First-principles data

Calculations on Va_B⁰ (site 2 of 2) in InAl₃B₂P₆ (P1) (supercell of 24 atoms) with r2SCAN yield a mean outward shift of the defect site's first shell of neighbours of -0.340 Å and a largest shift of a host atom of 1.817 Å. With PBEsol, we obtain for Zr2MoN3 (C2/m) a density of states within about 0.4 eV of the Fermi level of 0.324 states/eV per atom. With HSE06, we obtain for Pd₇BiAs₂ (Fmmm) a density of states within about 0.4 eV of the Fermi level of 0.359 states/eV per atom. Calculations on a (101̄0) slab of Pt₃Te₂ (R32) (slab thickness = 7.8 Å) with r2SCAN yield a density of states within about 0.2 eV of the Fermi level of 0.397 states/eV per atom. Calculations on a (112̄0) slab of InGaAlAs₃ (P3m1) (slab thickness = 10.3 Å) with r2SCAN yield a surface energy of 0.66 J/m². With PET-OMat-S (machine-learned potential), we obtain for Va_S⁰ in KCNS (Pbcm) (relative to the pure elements, supercell of 32 atoms) a formation energy of 1.24 eV. Calculations on Ni_Cu⁰ (next to 4 Ag, 4 Cu and 4 Sn) in Ag₂Cu₃NiSn₂ (Pmm2) (relative to the pure elements, supercell of 32 atoms) with vdW-DF2 (remark: doubtful: it includes the strain energy of another functional's geometry) yield a formation energy of -0.31 eV. With HSE06, we obtain for Va_Ti⁰ in a sheet of Ti₂MnTe₆ (supercell of 27 atoms) a density of states within about 0.4 eV of the Fermi level of 0.302 states/eV per atom, a spin polarisation near the Fermi level of 12.07 %, a net spin moment of the cell of 8.379 μB and a largest spin moment on one atom of 3.687 μB. With PET-MAD-S 1.6 (machine-learned potential), we obtain for MgZnAg₄Si₂S₈ (Amm2) a shear modulus (Hill average) of 18.95 GPa, a Young's modulus (Hill average) of 51.54 GPa, a highest zone-centre vibration of the computed cell of 501.0 cm⁻¹, an energy of mixing from MgAg2SiS4 and ZnAg2SiS4 in the I-42m structure of 2.623 meV/atom, a Poisson's ratio (Hill average) of 0.360 and a longitudinal speed of sound in a polycrystal of 4.605 km/s. Calculations on Auᵢ⁰ in tungsten diarsenide (C2/m) (W-rich limit, 36-atom supercell) with HSE06 (remark: doubtful: it includes the strain energy of another functional's geometry) yield a formation energy of 4.70 eV. With PBEsol+SOC, we obtain for Fe_Pt⁰ in Zr₂FePtSb₂ (I4̄2d) (supercell of 24 atoms) (remark: doubtful) a net spin moment of the cell of 1.952 μB. Calculations on Hᵢ⁰ in SrPtO₃ (Cmcm) (supercell of 30 atoms) with PBEsol (remark: doubtful: the moment doesn't fit the electron count, so bands are partly filled on this k-mesh) yield a net spin moment of the cell of 0.744 μB and a largest spin moment on one atom of 0.180 μB. With HSE06, we obtain for a (101̄0) slab of Ti₂CSb (P6₃/mmc) (slab thickness = 5.6 Å) (remark: doubtful: it includes the strain energy of another functional's geometry) a surface energy of 2.28 J/m². Calculations on Mn_Al in monoclinic aluminum orthoniobate (1 out of 6) with PBEsol yield a net spin moment of the cell of 4 μB and a largest spin moment on one atom of 3.221 μB. With r2SCAN, we obtain for W₂Mo₄C₅Si (P3m1) a lattice constant a of 2.929 Å and a lattice constant c of 17.87 Å. Calculations on La₇BiSb₂N₂ (I4/mmm) with HSEsol yield a density of states within about 0.4 eV of the Fermi level of 0.603 states/eV per atom. Calculations on Se_O (next to 3 V) in CaV₂O₅ (P2₁/m) (1 out of 20) with LDA yield a net spin moment of the cell of 0.000 μB and a largest spin moment on one atom of 1.021 μB. With HSE12s, we obtain for a (010) slab of La₃Pt₂Ge₄ (C2/m) (slab thickness = 6.5 Å) a density of states within about 0.2 eV of the Fermi level of 0.499 states/eV per atom. With HSEsol, we obtain for Ca2PdPt5Al4 (Cmmm) (remark: doubtful) a density of states within about 0.4 eV of the Fermi level of 0.205 states/eV per atom. Calculations on a (100) slab of Zn₂GaPN₄ (I4̄) (slab thickness = 11.1 Å) with PBEsol yield a mean distance to the nearest neighbour of 1.767 Å, a distance between the film's outermost nuclei of 10.87 Å and a shortest distance between two atoms of 1.587 Å. Calculations on a (112̄0) slab of LiSrZnF₆ (P312) (slab thickness = 7.7 Å) with HSE06 yield a density of states within about 0.2 eV of the Fermi level of 0.604 states/eV per atom. With HSE06, we obtain for Cu₂InAlTe₄ (I4̄2m) a hole mass (harmonic mean over directions) of 0.248 m_e. With r²SCAN+SOC, we obtain for Ta_Al⁰ (next to 6 Al and 6 Ta) in ZrTa₃Al₂C₂ (P3m1) (supercell of 32 atoms) (remark: doubtful: the average over energy may be far from the value at the Fermi level itself, and can even change the other way) a density of states within about 0.4 eV of the Fermi level of 0.321 states/eV per atom. Calculations on Au₄Ag (C2/m) with EAM (force field) (remark: doubtful) yield a volume of 16.8 Å³ per atom. With HSE06+D3, we obtain for CuC₄N₂H₄Cl₂ (C2/m) a largest spin moment on one atom of 0.661 μB. With PBEsol, we obtain for Ba₃PbO₅ (P4̄3m) a formation energy of -2.05 eV per atom. Calculations on Va_In⁰ (site 1 of 3) in In₃GaAl₃P₇ (Cm) (supercell of 42 atoms) with PBEsol (remark: doubtful) yield a net spin moment of the cell of 0.232 μB and a largest spin moment on one atom of 0.061 μB. With r²SCAN+SOC, we obtain for a (101̄1) slab of PtAg₂ (P3̄m1) (slab thickness = 6.9 Å) (remark: doubtful: it includes the strain energy of another functional's geometry) a surface energy of 1.49 J/m². With r2SCAN, we obtain for Pd substituting for Ge in MgGeP2 (I-42d) (1 in 10) a substitution energy of 1.98 eV. Calculations on an ultrathin sheet of CaPb₂O₂Cl₂ (C2/m) (thickness of 2 layers) with optB86b-vdW yield a computed band gap of 2.73 eV. Calculations on Sb_Si (site 3 of 4) in TiNi₃Si₄ (Pmc2₁) (Sb doping level: 12.5%) with PBEsol+DMFT yield a largest lasting moment of a d shell in the paramagnet of 0.137 μB and a largest instantaneous moment of a d shell of 1.609 μB. Calculations on an ultrathin sheet of vanadium(IV) selenide (P6₃/mmc) (thickness of 2 layers) with r²SCAN+D3(BJ) (remark: doubtful) yield a work function of 5.35 eV. In the lab, VSe2 (P-3m1) shows a work function of 5 eV (film, 1 layer, 300 K, synchrotron photoemission).